Compound & Symmetry & System & Theory & Remark & Result & lab value \\
\hline
GeSb$_{2}$SeTe$_{3}$ & - & two-dimensional structure & DFT-PBE & doubtful & electron affinity 4.9 eV & - \\
Ba2LaNbO6 & C2/m & -1% biaxial strain in the (100) plane & PW91 & - & calculated band gap 3.1 eV & - \\
TeI & Aea2, #41 & - & r²SCAN+D3(BJ) & - & volume 38 Å³/atom & TeI (P-1): volume = 38.41 Å³/atom (diffraction) \\
TiPbLa$_{2}$O$_{6}$ & R$\bar{3}$, #148 & - & DFT-PBE & - & volume 15 Å³/atom & - \\
Pb2HfTiO6 & P4/mmm & - & MACE-MPA-0 (machine-learned potential) & - & energy of formation -2.6 eV/atom & - \\
AlCo$_{2}$Mo & P4/mmm, #123 & - & DFT-PBE & without LO-TO splitting & top optical phonon 343 cm-1 & - \\
In$_{6}$SbAs$_{2}$P$_{3}$ & P31m, #157 & ε$_{biax}$ = -2% in the (0001) plane & GFN1-xTB (tight binding) & - & lowest optical phonon at the zone centre (negative if imaginary) 16.14 cm⁻¹ & - \\
Ruddlesden–Popper Sr3Ti2O7 & I4/mmm & - & RPBE & - & hole mass (harmonic mean over directions) 1.401 m_e & - \\
rhombohedral Bi & - & - & SevenNet-l3i5 (machine-learned potential) & - & volume 37 Å³/atom & volume = 35.07 Å³/atom (78 K, diffraction) \\
Ti$_{3}$HfN$_{4}$ & Cmmm, #65 & +2% (001) biaxial strain, out-of-plane dimension fixed & DFT-PBEsol & - & calculated band gap 0.0 eV & - \\
NiCo$_{2}$Rh & P4/mmm, #123 & - & DFT-PBEsol & - & density of states within about 0.2 eV of the Fermi level 1.376 states/eV per atom; mean Fermi velocity 2.727 10⁵ m/s; spin polarisation near the Fermi level -46.63 %; largest spin moment on one atom 1.700 μB; Drude plasma energy (mean over directions) 6.201 eV; Drude plasma energy (in the basal plane) 6.542 eV & - \\
NdCo2PbSn & P4/nmm & - & DFT-PBE & - & lattice constant a 4.557 Å; lattice constant c 10.01 Å & - \\
Al$_{2}$NiRu & P4/mmm, #123 & ε$_{biax}$ = -2% in the (110) plane & DFT-PBEsol & - & volume 12 Å³/atom & - \\
hexagonal close-packed Ru & - & - & DFT-r2SCAN & - & lowest optical phonon at the zone centre (negative if imaginary) 192.2 cm⁻¹ & - \\
Cu1 Mg1 O2 & P21/m & - & SCAN & doubtful: it includes the strain energy of another functional's geometry & energy of formation -1.8 eV/atom & - \\
Ba2SrHf3O9 & P4/mmm & - & DFT-PBE & - & calculated band gap 3.6 eV & - \\
Sn$_{3}$S$_{2}$Se & I4/mmm, #139 & - & DFT-PBEsol & - & energy of formation -0.4 eV/atom & - \\
GeSi$_{4}$C$_{5}$ & I$\bar{4}$m2, #119 & ε$_{biax}$ = +2.4% in the (001) plane & DFT-PBE & - & lattice constant a 3.203 Å; lattice constant c 21.73 Å; density 3.649 g/cm³; mean distance to the nearest neighbour 1.928 Å; shortest distance from Ge to its first shell of neighbours 1.989 Å; longest distance from Ge to its first shell of neighbours 1.989 Å & - \\
SnSi4C5 & R3m & +0.8% uniaxial strain along [0001] & DFT-PBE & - & mean transverse strain -0.082 % & - \\
HfMgCaGe$_{2}$ & Cmmm, #65 & - & MACE-MPA-0 (machine-learned potential) & - & lowest optical phonon at the zone centre (negative if imaginary) 61.13 cm⁻¹ & - \\
AuScCl4 & C2/m & - & PBE+D3(BJ) & - & shortest distance from Cl to its first shell of neighbours 2.502 Å; longest distance from Cl to its first shell of neighbours 2.609 Å & - \\
In2Ga3AlSb6 & P3m1 & +1.5% shear strain between [1-100] and [11-20] & PBE+D3(BJ) & - & energy relative to the unstrained cell 0.458 meV/atom; shear stress 0.358 GPa & - \\
SnRu$_{2}$SeS$_{2}$ & Pc, #7 & - & DFT-PBEsol & - & volume 17 Å³/atom & - \\
Pb$_{4}$Sn$_{4}$C$_{5}$Ge$_{3}$ & P3m1, #156 & - & DFT (LDA) & - & density of states within about 0.4 eV of the Fermi level 0.310 states/eV per atom & - \\
SnSiO$_{4}$ & Cmmm, #65 & - & MACE-MPA-0 (machine-learned potential) & without LO-TO splitting & top optical phonon 816 cm-1 & - \\
WSSe & P$\bar{6}$m2, #187 & 35% unlike-species pairs, P$\bar{6}$m2 ordering & PBE+D3(BJ) & - & energy relative to the P63mc order 5.097 meV/atom & - \\
inverse spinel Ga$_{2}$FeO$_{4}$ & Imma, #74 & - & PBE+U & - & largest spin moment on one atom 3.730 μB & - \\
Hf2PdCoSi4 & Pm & at 3 GPa & optB88-vdW & - & density of states within about 0.2 eV of the Fermi level 0.532 states/eV per atom & - \\
Co4GeSi3 & R3 & +1% biaxial strain in the (10-10) plane & PET-OMat-S+D3(BJ) (machine-learned potential) & - & energy relative to the unstrained cell 2.668 meV/atom; mean in-plane stress, positive in tension 3.898 GPa & - \\
CuZnH3 & Pm-3m & - & DFT-PBEsol & - & density of states at the Fermi level 0.227 states/eV per atom & - \\
AlOs$_{2}$Mo & Fm$\bar{3}$m, #225 & - & r²SCAN+rVV10 & - & lowest optical phonon at the zone centre (negative if imaginary) 181.8 cm⁻¹ & - \\
GaBP2 & R3m & - & PW91 & - & hole mass (harmonic mean over directions) 0.276 m_e; shear modulus (Hill average) 73.51 GPa; Young's modulus (Hill average) 176.9 GPa; elastic constant C11 191.9 GPa; elastic constant C12 44.67 GPa & - \\